Benchmark for C34H22S4 (C2/m)

Volume: lab: 11.16 Å³/atom (150 K, diffraction) | calculated: r²SCAN+D3(BJ) 10.71 Å³/atom; r²SCAN+rVV10 10.81 Å³/atom; rVV10 10.91 Å³/atom